Computed values

| compound | space group | case | theory | remark | result | lab value |
|---|---|---|---|---|---|---|
| cubic SnF₄ | No. 217 | - | M06-2X | - | theoretical smallest direct gap 9.380 eV | - |
| monoclinic CuZnAlSe₃ | No. 8 | - | SG4 | - | bulk modulus 70 GPa | - |
| cubic CaPt₄Ag | No. 216 | - | HSE06 hybrid DFT | doubtful | density of states within about 0.2 eV of the Fermi level 0.420 states/eV per atom | - |
| tetragonal SrPbW₂Se₈ | No. 82 | - | r2SCAN meta-GGA | - | hole mass (harmonic mean over directions) 1.006 m_e | - |
| orthorhombic BaMgAu₂Zn | No. 22 | ordered, space group F222 | DFT (PBEsol) | - | volume 23 Å³ per atom | - |
| tetragonal Mn₂IrRu₂PtAl₂ | No. 115 | in the unit cell of Mn₂IrCo₂PtAl₂ | SevenNet-0 (machine-learned potential) | - | shear modulus (Hill average) 49.32 GPa; Young's modulus (Hill average) 139.8 GPa; elastic constant C11 368.5 GPa; elastic constant C12 209.1 GPa; elastic constant C13 265.1 GPa; elastic constant C33 318.8 GPa | - |
| Y3Ni2MnAl3 | P-62m | -2.25% biaxial strain in the (0001) plane | DFT (PBEsol) | - | strain normal to the (0001) plane 3.202 % | - |
| monoclinic C₂₉H₂₃OP | No. 9 | at 2 GPa | DFT-LDA | - | volume 9 Å³ per atom | C29H23OP (Cc) at ambient pressure: volume = 10.57 Å³/atom (273 K, diffraction) |
| Ba2SrCu3As3 | R32 | -0.5% uniaxial strain along [11-20] | PET-OMat-S (machine-learned potential) | - | energy relative to the unstrained cell 0.169 meV/atom; uniaxial stress, positive in tension -0.466 GPa | - |
| orthorhombic Ni₅SnAs₂ | No. 71 | - | r2SCAN meta-GGA | - | formation energy -0.2 eV per atom | - |
| W3MoCu2Al10 | P4/mmm | +1% biaxial strain in the (001) plane | DFT (PBEsol) | - | volume 15 Å³ per atom | - |
| Lu6O3N2 | C2/m | +1.5% biaxial strain in the (100) plane | r2SCAN meta-GGA | - | longest distance from Lu to its first shell of neighbours 2.407 Å; strain normal to the (100) plane -0.916 % | - |
| Zr3TiO8 | P-43m | -2.4% biaxial strain in the (001) plane | HSE06 hybrid DFT | - | volume 11 Å³ per atom | - |
| TiPt2Al5 | I4/mmm | +2.4% uniaxial strain along [100] | MN12-L | - | density of states within about 0.2 eV of the Fermi level 0.280 states/eV per atom | - |
| tetragonal Co₄NiAl₃ | No. 99 | - | PET-OMat-S (machine-learned potential) | - | volume 12 Å³ per atom | - |
| orthorhombic InSc₃N₄ | No. 44 | - | DFT (PBEsol) | - | bulk modulus 164 GPa | - |
| cubic TaCo | No. 221 | ε_biax = -1% in the (001) plane | DFT (PBEsol) | not the ground state | density 14.25 g/cm³; mean distance to the nearest neighbour 2.629 Å; shortest distance from Ta to its first shell of neighbours 2.629 Å; longest distance from Ta to its first shell of neighbours 2.629 Å; strain normal to the (001) plane 1.762 % | - |
| orthorhombic Ba₂GaSe | No. 63 | +1.5% [100]/[001] shear strain | DFT (PBEsol) | - | density of states within about 0.2 eV of the Fermi level 0.746 states/eV per atom; energy relative to the unstrained cell 0.655 meV/atom; shear stress 0.424 GPa | - |
| triclinic C₁₀H₄Cl₂N₂S | No. 2 | - | HSE06+D3 | - | volume 13 Å³ per atom | volume = 13.25 Å³/atom (299 K, diffraction) |
| monoclinic Ag₆Cu | No. 12 | +5.4% [100]/[010] shear strain | GFN1-xTB (tight binding) | - | energy relative to the unstrained cell 5.092 meV/atom; shear stress 1.685 GPa | - |
| rhombohedral RuInF₆ | No. 166 | - | HISS | not the ground state | largest spin moment on one atom 1.959 μB | - |
| monoclinic ScOF | P21/c | +1% biaxial strain in the (001) plane | r2SCAN meta-GGA | - | electron effective mass 2.68 electron masses | - |
| rhombohedral LiAuF₂ | No. 166 | - | SevenNet-0 (machine-learned potential) | - | volume 12 Å³ per atom | - |
| B2SbAs | Cm | +3% uniaxial strain along [100], other dimensions held | HSE12s | - | electron effective mass 0.29 electron masses | - |
| monoclinic SnMoSe₄ | No. 8 | at 8 GPa | PBEsol+DMFT | - | largest lasting moment of a d shell in the paramagnet 0.125 μB; largest instantaneous moment of a d shell 1.774 μB; mass enhancement of the quasiparticles 1.064 | - |
| monoclinic Rh₃Ni₄ | No. 12 | - | PET-OMat-S (machine-learned potential) | - | formation energy 0.0 eV per atom | - |
| trigonal Ir₃Si₂ | No. 164 | - | DFT-LDA | - | formation energy -0.6 eV per atom | - |
| rhombohedral CH₆F₆N₃As | No. 166 | - | rVV10 | - | lowest optical phonon at the zone centre (negative if imaginary) 49.57 cm⁻¹ | - |
| monoclinic AlBPSb | No. 6 | ε_biax = -2% in the (001) plane | PET-OMAD-S (machine-learned potential) | - | volume 18 Å³ per atom | - |
| trigonal SrCa₃Ni₄ | No. 156 | - | DFT (PBEsol) | - | density of states within about 0.2 eV of the Fermi level 0.776 states/eV per atom; largest spin moment on one atom 0.120 μB | - |
| tetragonal Zn₃Lu₄Ga | No. 123 | in the unit cell of Mg₃Lu₄Ga | r2SCAN meta-GGA | - | density of states within about 0.2 eV of the Fermi level 0.600 states/eV per atom | - |
| tetragonal CrPt₂Al | No. 123 | - | AM05 | - | density of states within about 0.4 eV of the Fermi level 0.461 states/eV per atom; largest spin moment on one atom 3.427 μB | - |